Computed values

| Crystal | Space group | System | experimental value | Theory | Result |
|---|---|---|---|---|---|
| PtS4Sn | - | 2D slab | - | HSE06@PBE | calculated minimum direct band gap 2.630 eV |
| GaN (gallium nitride) | - | - | electron mass = 0.2 m_e (wurtzite) | DFT (PBE) | effective mass of electrons 0.16 m₀ |
| TiSi (titanium monosilicide) | Cmmm | +1.5% uniaxial strain along [001], other dimensions held | - | PET-OMat-S (machine-learned potential) | lowest ω_opt(Γ) (< 0 if imaginary) 132.1 cm⁻¹ |
| ReS4W | P-6m2 | at 3 GPa | - | optB88-vdW | density of states within about 0.2 eV of the Fermi energy 0.572 states/eV per atom; largest local magnetic moment (spin contribution) 0.000 μ_B |